HISS gives trigonal Co-Cu-Sn compound Co3CuSn4 in P3m1 a net moment of 0.71 μB per atom.

PBEsol predicts that Ru4Co2PdNi in Amm2 has a net moment of 0.38 μB per atom.

WC predicts that tetragonal copper tantalum oxide (CuTa2O6) in P-421m has a net moment of 0.11 μB per atom.

PBEsol predicts that tetragonal barium vanadium manganese phosphide (BaVMnP2) in I-4m2 ((001) plane strained biaxially by -2.25%) has a net moment of 0.18 μB per atom.

HSE06 predicts that orthorhombic Co2RuGeSi2 in Amm2 (under uniaxial strain of +1% in the [001] direction) has a net moment of 0.32 μB per atom.

HSE06 gives BaSrCrNbO6 in F-43m (spins ferromagnetic) a net moment of 0.30 μB per atom.

PBEsol predicts that monoclinic Fe-Co-Pt compound Fe3CoPt4 in C2/m has a net moment of 1.49 μB per atom.

LDA predicts that Cu2CrGaO4 in P-3m1 (spins parallel) has a net moment of 0.38 μB per atom.

HSE06 gives monoclinic NiB2O4 in C2/c (90° spin-spiral state) a net moment of 0.00 μB per atom.

LDA predicts that rhombohedral Fe-Al compound Fe5Al2 in R-3m has a net moment of 1.34 μB per atom.

HSE06 gives CaCuFeP2 in I-4m2 (remark: not the ground state) a net moment of 0.53 μB per atom.

optB86b-vdW predicts that trigonal VTiSTe3 in P3m1 has a net moment of 0.20 μB per atom.

PBEsol predicts that tetragonal Y-Cr-Ga compound YCrGa5 in P4/mmm (AFM, alternating (110) planes) has a net moment of 0.00 μB per atom.

HSE06 gives WMoCo8Al2 in P3m1 a net moment of 1.32 μB per atom.

PBEsol gives orthorhombic Pt-Au-Ni compound PtAu2Ni4 in Cmmm a net moment of 0.39 μB per atom.

LDA predicts that Ni3In in Pm-3m has a net moment of 0.00 μB per atom.

PBEsol predicts that tetragonal barium lanthanum manganese sulfide (BaLaMn2S5) in P4/mmm (under 2 GPa pressure) has a net moment of 0.90 μB per atom.

SOGGA11 gives Fe5Ni6Ge in Immm a net moment of 1.29 μB per atom.

mBJ gives monoclinic NbFeO4 in P2/c ((001) plane strained biaxially by -1%) a net moment of 0.83 μB per atom.

HSE06 predicts that trigonal rubidium silver chromium iodide (Rb2AgCrI6) in P-3m1 (ferromagnetic configuration) has a net moment of 0.30 μB per atom.

PBEsol gives γ-Ni2SiO4 (under uniaxial strain of -1% in the [111] direction) a net moment of 0.57 μB per atom.

WC predicts that B20 MnSi in P213 has a net moment of 0.50 μB per atom. Measurements on MnSi (P213) find a net moment of 0.2 μB/atom (at 5 K, from the saturated magnetisation, on a single crystal).

rSCAN gives FeIr2Ge in Fm-3m a net moment of 1.16 μB per atom.

r2SCAN predicts that tetragonal Ru-Fe-Co-Ga compound RuFeCoGa in P42/mmc has a net moment of 1.18 μB per atom.

PBEsol predicts that rhombohedral Mn-Ru-Rh-Ga compound MnRuRhGa in R3m (under 6 GPa pressure) has a net moment of 0.00 μB per atom.

AM05 gives rhombohedral tantalum manganese germanide (Ta2Mn3Ge) in R-3m (120° spin configuration) a net moment of 0.00 μB per atom.

LDA predicts that orthorhombic lanthanum manganese copper silicide (La2MnCuSi4) in Amm2 has a net moment of 0.26 μB per atom.

r²SCAN-L predicts that rhombohedral chromium manganese selenide (Cr3MnSe8) in R-3m (-4.5% biaxial strain in (0001), no Poisson relaxation) has a net moment of 0.81 μB per atom.

r2SCAN gives MnCo3Fe2Ni2 in P-4m2 (remark: not the ground state) a net moment of 2.00 μB per atom.

r2SCAN predicts that cubic gadolinium indium oxide (Gd3InO) in Pm-3m has a net moment of 4.50 μB per atom.

PBEsol gives tetragonal Mn-Fe-Al compound MnFe4Al3 in P4/mmm (under uniaxial strain of -2% in the [001] direction) (remark: doubtful: the run may have ended in a false, metastable or unconverged electronic or spin state) a net moment of 0.26 μB per atom.

mTASK gives corundum-type V2O3 a net moment of 0.80 μB per atom.